In experiments on AuRbC2N2 (C2/c), the volume is 22.07 Å³/atom (diffraction). Within revPBE, AuRbC2N2 (R-3) is found to have a mean atomic volume of 29 Å³/atom.
ordered Li2Se0.25S0.75 (Pm-3m) was studied in MACE-MPA-0 (machine-learned potential), where its mean atomic volume equals 16 Å³/atom.
Within GGA-PBE, AlGa2As3 (Imm2) is found to have a mean atomic volume of 24 Å³/atom.
ordered Ge0.25Si0.75 (Imm2) was studied in PET-MAD-S 1.6 (machine-learned potential), where its mean atomic volume equals 21 Å³/atom.